Cd2 S1 Te1 (No. 115), +1.5% biaxial strain in the (001) plane; PBEsol; elastic constant C33 54.23 GPa; elastic constant C44 19.98 GPa; energy relative to the unstrained cell 1.727 meV/atom; mean in-plane stress, positive in tension 0.636 GPa; Poisson's ratio (Hill average) 0.358; longitudinal speed of sound in a polycrystal 3.540 km/s
C4 Hf1 Nb2 Ta1 (No. 123); r2SCAN; elastic constant C33 648.6 GPa; elastic constant C44 188.1 GPa; Poisson's ratio (Hill average) 0.212; longitudinal speed of sound in a polycrystal 7.412 km/s; transverse speed of sound in a polycrystal 4.478 km/s; elastic Debye temperature 653.4 K
Pb2MgS2Se (P-3m1); PBEsol; elastic constant C33 99.92 GPa; elastic constant C44 44.53 GPa; Poisson's ratio (Hill average) 0.288; longitudinal speed of sound in a polycrystal 3.913 km/s; transverse speed of sound in a polycrystal 2.133 km/s; elastic Debye temperature 246.4 K
Al1 As4 Ga1 In2 (No. 111); PBEsol; elastic constant C33 91.92 GPa; elastic constant C44 42.30 GPa; Poisson's ratio (Hill average) 0.279; Vickers hardness (empirical estimate) 4.918 GPa; longitudinal speed of sound in a polycrystal 4.553 km/s; transverse speed of sound in a polycrystal 2.522 km/s
WSi3C4 (P3m1); PBEsol; elastic constant C33 526.6 GPa; elastic constant C44 109.0 GPa; Poisson's ratio (Hill average) 0.237; longitudinal speed of sound in a polycrystal 8.427 km/s; transverse speed of sound in a polycrystal 4.950 km/s; elastic Debye temperature 735.7 K
Au1 Ga1 Sc1 (No. 186); PBEsol; elastic constant C33 101.6 GPa; elastic constant C44 47.87 GPa; Poisson's ratio (Hill average) 0.304; longitudinal speed of sound in a polycrystal 4.191 km/s; transverse speed of sound in a polycrystal 2.223 km/s; elastic Debye temperature 283.1 K
SrHgO2 (R-3m); PBEsol; elastic constant C33 193.7 GPa; elastic constant C44 5.19 GPa; Poisson's ratio (Hill average) 0.387
C2 Mo2 N1 Ta1 (No. 164); PBEsol; elastic constant C33 486.5 GPa; elastic constant C44 138.3 GPa; Drude plasma energy (mean over directions) 6.009 eV; Drude plasma energy (in the basal plane) 6.702 eV; Drude plasma energy (along c) 4.302 eV; resistivity times mean free path, ρλ (mean over directions) 7.774 10⁻¹⁶ Ω m²
BeO (P42/mnm); PBEsol; elastic constant C33 461.9 GPa; elastic constant C44 129.0 GPa; Poisson's ratio (Hill average) 0.243; longitudinal speed of sound in a polycrystal 11.39 km/s; transverse speed of sound in a polycrystal 6.638 km/s; elastic Debye temperature 1138 K [observed: BeO (P63mc): longitudinal speed of sound = 11720 m/s (ceramic, 99.5% pure, density 2.86 g/cm3, acoustic microscopy pulse echo); BeO (hexagonal, P63mc): Poisson's ratio = 0.26 (ceramic, 99.5% pure); BeO (wurtzite, P63mc): transverse speed of sound = 7.279 km/s (298 K, Hill average of single-crystal elastic constants, ultrasonic pulse), Debye temperature = 1261.8 K (298 K, from elastic constants, Hill average of single-crystal constants, ultrasonic pulse)]
α-gallium(III) fluoride; PBEsol; elastic constant C33 132.7 GPa; elastic constant C44 66.42 GPa; Poisson's ratio (Hill average) 0.087; longitudinal speed of sound in a polycrystal 4.729 km/s; transverse speed of sound in a polycrystal 3.180 km/s; elastic Debye temperature 455.2 K
Al1 B1 P2 (No. 160); PBEsol; elastic constant C33 282.6 GPa; elastic constant C44 61.06 GPa; Poisson's ratio (Hill average) 0.227; Vickers hardness (empirical estimate) 10.90 GPa; longitudinal speed of sound in a polycrystal 8.835 km/s; transverse speed of sound in a polycrystal 5.250 km/s
tetragonal chromium monoboride; PBEsol; elastic constant C33 671.0 GPa; elastic constant C44 242.4 GPa; Poisson's ratio (Hill average) 0.198; longitudinal speed of sound in a polycrystal 10.05 km/s; transverse speed of sound in a polycrystal 6.170 km/s; elastic Debye temperature 1008 K
B2AsSb (P-4m2), +1.2% biaxial strain in the (001) plane; PBEsol; elastic constant C33 215.4 GPa; elastic constant C44 118.6 GPa; energy relative to the unstrained cell 3.438 meV/atom; mean in-plane stress, positive in tension 2.891 GPa; Poisson's ratio (Hill average) 0.153; longitudinal speed of sound in a polycrystal 6.556 km/s
Cu2 Ni1 Pt1 (No. 139); PBEsol; elastic constant C33 258.5 GPa; elastic constant C44 93.80 GPa; Drude plasma energy (mean over directions) 5.901 eV; Drude plasma energy (in the basal plane) 6.216 eV; Drude plasma energy (along c) 5.214 eV; resistivity times mean free path, ρλ (mean over directions) 6.822 10⁻¹⁶ Ω m²
Al4 As3 Sb1 (No. 156); PBEsol; elastic constant C33 136.6 GPa; elastic constant C44 27.83 GPa; Poisson's ratio (Hill average) 0.277; Vickers hardness (empirical estimate) 5.231 GPa; longitudinal speed of sound in a polycrystal 5.390 km/s; transverse speed of sound in a polycrystal 2.996 km/s
InScN2 (P3m1); PBEsol; elastic constant C33 158.1 GPa; elastic constant C44 48.76 GPa; Poisson's ratio (Hill average) 0.348; longitudinal speed of sound in a polycrystal 6.178 km/s; transverse speed of sound in a polycrystal 2.982 km/s; elastic Debye temperature 407.3 K
ZrGeO4 (I41/a); PBEsol; elastic constant C33 323.8 GPa; elastic constant C44 75.15 GPa; Poisson's ratio (Hill average) 0.319; longitudinal speed of sound in a polycrystal 7.561 km/s; transverse speed of sound in a polycrystal 3.899 km/s; elastic Debye temperature 595.3 K
O3-NaCoO2 (R-3m); LDA; elastic constant C33 245.7 GPa; elastic constant C44 87.98 GPa; Poisson's ratio (Hill average) 0.250; longitudinal speed of sound in a polycrystal 7.593 km/s; transverse speed of sound in a polycrystal 4.384 km/s; elastic Debye temperature 698.8 K
SiC (carborundum) (No. 187), -1.5% biaxial strain in the (0001) plane; rev-vdW-DF2; elastic constant C33 33.15 GPa; elastic constant C44 7.57 GPa; energy relative to the unstrained cell 14.13 meV/atom; mean in-plane stress, positive in tension -11.14 GPa; Poisson's ratio (Hill average) 0.271 [observed: unstrained SiC (phase not stated): Poisson's ratio = 0.19 (298 K)]
Al1 Ru2 Ta3 (No. 123); PBEsol; elastic constant C33 263.8 GPa; elastic constant C44 86.15 GPa; Drude plasma energy (mean over directions) 3.988 eV; Drude plasma energy (in the basal plane) 4.618 eV; Drude plasma energy (along c) 2.252 eV; resistivity times mean free path, ρλ (mean over directions) 12.65 10⁻¹⁶ Ω m²
Ca1 Ga1 Ge1 H1 (No. 156); PBEsol; elastic constant C33 70.90 GPa; elastic constant C44 39.54 GPa; Poisson's ratio (Hill average) 0.195; longitudinal speed of sound in a polycrystal 5.038 km/s; transverse speed of sound in a polycrystal 3.101 km/s; elastic Debye temperature 396.4 K
Al5 Mo1 Rh1 W1 (No. 123); r2SCAN; elastic constant C33 259.1 GPa; elastic constant C44 100.6 GPa; Poisson's ratio (Hill average) 0.314; longitudinal speed of sound in a polycrystal 6.077 km/s; transverse speed of sound in a polycrystal 3.162 km/s; elastic Debye temperature 429.1 K
wurtzite magnesium monoxide; PBEsol; elastic constant C33 105.8 GPa; elastic constant C44 60.94 GPa; Poisson's ratio (Hill average) 0.337; longitudinal speed of sound in a polycrystal 7.693 km/s; transverse speed of sound in a polycrystal 3.813 km/s; elastic Debye temperature 558.9 K [observed: MgO (periclase, Fm-3m): longitudinal speed of sound = 9.7 km/s (298 K, isotropic aggregate (VRH)), transverse speed of sound = 6.05 km/s (298 K, isotropic aggregate (VRH)), Debye temperature = 946 K (single crystal); MgO (rock salt, Fm-3m): Poisson's ratio = 0.18 (293 K)]
tetragonal lead(II) titanate; PBEsol; elastic constant C33 43.46 GPa; elastic constant C44 54.54 GPa; Poisson's ratio (Hill average) 0.259; longitudinal speed of sound in a polycrystal 4.021 km/s; transverse speed of sound in a polycrystal 2.294 km/s; elastic Debye temperature 325.4 K [observed: C33 = 66 GPa (tetragonal), C44 = 69 GPa (tetragonal), Poisson's ratio = 0.2 (tetragonal perovskite), Debye temperature = 337 K (polycrystal, calorimetric, specific heat)]
Bi1 Rb1 S2 (No. 166); PBEsol; elastic constant C33 68.88 GPa; elastic constant C44 26.70 GPa; Poisson's ratio (Hill average) 0.261; longitudinal speed of sound in a polycrystal 3.710 km/s; transverse speed of sound in a polycrystal 2.110 km/s; elastic Debye temperature 229.8 K
wurtzite BP (P63mc); LDA; elastic constant C33 478.8 GPa; elastic constant C44 137.3 GPa; Poisson's ratio (Hill average) 0.136; Vickers hardness (empirical estimate) 25.42 GPa; longitudinal speed of sound in a polycrystal 11.45 km/s; transverse speed of sound in a polycrystal 7.431 km/s [observed: BP (F-43m): Poisson's ratio = 0.19; BP (sphalerite, F-43m): microindentation hardness = 32 GPa (100 g load)]
Al4 P1 Sb3 (No. 160); PBEsol; elastic constant C33 116.0 GPa; elastic constant C44 27.22 GPa; Poisson's ratio (Hill average) 0.276; Vickers hardness (empirical estimate) 4.677 GPa; longitudinal speed of sound in a polycrystal 5.077 km/s; transverse speed of sound in a polycrystal 2.825 km/s
rutile germanium(IV) oxide (No. 136), +1.5% biaxial strain in the (001) plane; PBEsol; elastic constant C33 540.1 GPa; elastic constant C44 130.8 GPa; energy relative to the unstrained cell 4.316 meV/atom; mean in-plane stress, positive in tension 4.843 GPa; Poisson's ratio (Hill average) 0.240; longitudinal speed of sound in a polycrystal 7.794 km/s [observed: unstrained GeO2 (P42/mnm): C44 = 161.5 GPa (single crystal, ultrasonics); unstrained GeO2 (rutile structure, P42/mnm): C33 = 599.4 GPa (298 K); unstrained GeO2 (rutile, P42/mnm): longitudinal speed of sound = 8.56 km/s (293 K, Hill average of single-crystal elastic constants, ultrasonic pulse); unstrained GeO2 (tetragonal, P42/mnm): Poisson's ratio = 0.26]
InSc2N3 (I-4m2); PBEsol; elastic constant C33 166.9 GPa; elastic constant C44 65.03 GPa; Poisson's ratio (Hill average) 0.358; longitudinal speed of sound in a polycrystal 6.607 km/s; transverse speed of sound in a polycrystal 3.109 km/s; elastic Debye temperature 426.4 K
NaYS2 (sodium yttrium sulfide) (No. 166); PBEsol; elastic constant C33 68.69 GPa; elastic constant C44 26.70 GPa; Poisson's ratio (Hill average) 0.232; longitudinal speed of sound in a polycrystal 5.249 km/s; transverse speed of sound in a polycrystal 3.102 km/s; elastic Debye temperature 364.6 K
C3 Hf1 Ti2 (No. 139); PBEsol; elastic constant C33 551.0 GPa; elastic constant C44 165.3 GPa; Poisson's ratio (Hill average) 0.210; longitudinal speed of sound in a polycrystal 7.932 km/s; transverse speed of sound in a polycrystal 4.804 km/s; elastic Debye temperature 715.9 K
Ge2 Pb1 Si1 (No. 115); LDA; elastic constant C33 92.01 GPa; elastic constant C44 40.36 GPa; Poisson's ratio (Hill average) 0.273; longitudinal speed of sound in a polycrystal 4.076 km/s; transverse speed of sound in a polycrystal 2.277 km/s; elastic Debye temperature 257.5 K